Calculated properties

Formula & Symmetry & System & Functional & Remark & Highest optical phonon frequency at Γ [cm^-1] & lab value \\
\hline
hafnium tin oxide HfSn$_{2}$O$_{6}$ & P-31m, No. 162 & under uniaxial strain of +2.4% in the [0001] direction, other dimensions fixed & r2SCAN & without LO-TO splitting & 701 & - \\
BaHfP2O8 & P-3m1 & -0.75% biaxial strain in the (0001) plane & PBEsol & without LO-TO splitting & 1194 & - \\
InGa$_{5}$As$_{3}$Sb$_{3}$ & P3m1, No. 156 & +2.4% (0001) biaxial strain, out-of-plane dimension fixed & N12 & without LO-TO splitting & 247 & - \\
ilmenite-type CaSnO$_{3}$ & - & - & r2SCAN & without LO-TO splitting & 624 & - \\
nickel silicide NiSi & Pmmn, No. 59 & - & r2SCAN & without LO-TO splitting & 421 & NiSi (Pnma): highest zone-centre phonon = 398 cm⁻¹ (film, Raman scattering at room temperature) \\
tantalum niobium nitride Ta$_{2}$NbN$_{3}$ & Amm2, No. 38 & - & SevenNet-0 (machine-learned potential) & without LO-TO splitting & 571 & - \\
TaNi2Si2 & I4/mmm & - & HSEsol & without LO-TO splitting & 577 & - \\
lithium barium titanium oxide Li$_{2}$BaTiO$_{4}$ & I-42m, No. 121 & +1.5% [001] uniaxial strain & r2SCAN & without LO-TO splitting & 726 & - \\
HgZn$_{4}$STe$_{4}$ & R3m, No. 160 & -0.5% [1-100] uniaxial strain & r2SCAN & without LO-TO splitting & 306 & - \\
Au$_{2}$Cu$_{2}$InSn intermetallic & I4mm, No. 107 & - & r2SCAN & without LO-TO splitting & 172 & - \\
strontium magnesium tin nitride SrMg$_{3}$SnN$_{4}$ & Cm, No. 8 & (001) in-plane biaxial strain of +2.25% & r2SCAN & without LO-TO splitting & 712 & - \\
Ga$_{5}$AlP$_{4}$Sb$_{2}$ & Pmm2, No. 25 & +1.5% (001) biaxial strain, out-of-plane dimension fixed & MACE-MPA-0 (machine-learned potential) & without LO-TO splitting & 377 & - \\